First-principles data

GFN1-xTB (tight binding) predicts that monoclinic Hg1 Pb5 Te6 in No. 12 has a G_VRH of 43.69 GPa, an E_VRH of 112.6 GPa, a Poisson's ratio (Hill) of 0.289, an aggregate compressional wave velocity VP of 3.973 km s⁻¹, a shear sound speed (polycrystalline) of 2.164 km s⁻¹ and a Debye temperature derived from elastic moduli of 232.1 K. PET-OMat-S (machine-learned potential) gives cubic Fe4 Mg1 Ti1 in No. 216 a G_VRH of 79.26 GPa, an E_VRH of 192.5 GPa, a single-crystal elastic constant C11 of 201.1 GPa, a single-crystal elastic constant C12 of 68.05 GPa, a single-crystal elastic constant C44 of 89.10 GPa and a Poisson's ratio (Hill) of 0.214. PET-OMAD-S (machine-learned potential) predicts that ZrTaTi2Si4 in Pm has a G_VRH of 97.37 GPa, an E_VRH of 241.3 GPa, a Poisson's ratio (Hill) of 0.239, an aggregate compressional wave velocity VP of 6.611 km s⁻¹, a shear sound speed (polycrystalline) of 3.871 km s⁻¹ and a Debye temperature derived from elastic moduli of 514.3 K. MACE-MPA-0 (machine-learned potential) predicts that Ni6Ga4AlTl in I4/mmm has a G_VRH of 30.04 GPa, an E_VRH of 84.15 GPa, a single-crystal elastic constant C11 of 208.8 GPa, a single-crystal elastic constant C12 of 83.22 GPa, a single-crystal elastic constant C13 of 131.9 GPa and a single-crystal elastic constant C33 of 159.2 GPa. DFT-PBEsol gives tetragonal Ca1 Mg2 N1 Sb1 in No. 123 a G_VRH of 58.05 GPa, an E_VRH of 137.8 GPa, a single-crystal elastic constant C11 of 137.9 GPa, a single-crystal elastic constant C12 of 61.98 GPa, a single-crystal elastic constant C13 of 29.41 GPa and a single-crystal elastic constant C33 of 145.0 GPa. PET-MAD-S 1.6 (machine-learned potential) gives orthorhombic copper indium ditelluride (CuInTe2) in No. 31 a G_VRH of 16.96 GPa, an E_VRH of 45.17 GPa, a ΔE (vs. I-42d phase) of 49.38 meV per atom, a Poisson's ratio (Hill) of 0.332, an aggregate compressional wave velocity VP of 3.372 km s⁻¹ and a shear sound speed (polycrystalline) of 1.691 km s⁻¹. Experimentally, CuInTe2 (I-42d) has a longitudinal speed of sound of 3.516 km/s (polycrystal, 295 K, ultrasonic pulse-echo) and a transverse speed of sound of 1.85 km/s (at room temperature, by ultrasonic pulse-echo, on a polycrystal). Experimentally, CuInTe2 (chalcopyrite, I-42d) has a Young's modulus of 64 GPa (ultrasound). Experimentally, CuInTe2 (I-42d) has a Poisson's ratio of 0.313. DFT-PBEsol predicts that orthorhombic Cu2 S2 Se1 Si1 in No. 44 has a G_VRH of 35.18 GPa, an E_VRH of 92.97 GPa, a Poisson's ratio (Hill) of 0.321, an aggregate compressional wave velocity VP of 5.425 km s⁻¹ and a shear sound speed (polycrystalline) of 2.784 km s⁻¹. SevenNet-0 (machine-learned potential) predicts that orthorhombic lutetium orthotantalate (LuTaO4) in No. 63 has a G_VRH of 32.83 GPa, an E_VRH of 84.96 GPa, a Poisson's ratio (Hill) of 0.294, an aggregate compressional wave velocity VP of 3.934 km s⁻¹, a shear sound speed (polycrystalline) of 2.126 km s⁻¹ and a Debye temperature derived from elastic moduli of 280.4 K. PET-OMat-S (machine-learned potential) predicts that VFePt2 in P4/mmm has a G_VRH of 106.0 GPa, an E_VRH of 250.6 GPa, a single-crystal elastic constant C11 of 212.9 GPa, a single-crystal elastic constant C12 of 88.97 GPa, a single-crystal elastic constant C13 of 78.88 GPa and a single-crystal elastic constant C33 of 265.9 GPa. DFT-PBEsol gives monoclinic Ir1 O4 Rb4 in No. 12 a G_VRH of 14.79 GPa, an E_VRH of 37.94 GPa, a maximum local spin moment of 1.273 μ_B, a Poisson's ratio (Hill) of 0.282, an aggregate compressional wave velocity VP of 3.054 km s⁻¹ and a shear sound speed (polycrystalline) of 1.681 km s⁻¹. DFT-PBEsol gives PtIr2Cu in P4/mmm a G_VRH of 120.9 GPa, an E_VRH of 318.6 GPa, a single-crystal elastic constant C11 of 479.1 GPa, a single-crystal elastic constant C12 of 185.6 GPa, a single-crystal elastic constant C13 of 245.5 GPa and a single-crystal elastic constant C33 of 332.2 GPa. DFT-PBEsol predicts that triclinic Hg1 Mg5 S2 Se2 Te2 in No. 1 has a G_VRH of 14.50 GPa, an E_VRH of 39.36 GPa, a Poisson's ratio (Hill) of 0.357, an aggregate compressional wave velocity VP of 4.022 km s⁻¹ and a shear sound speed (polycrystalline) of 1.894 km s⁻¹.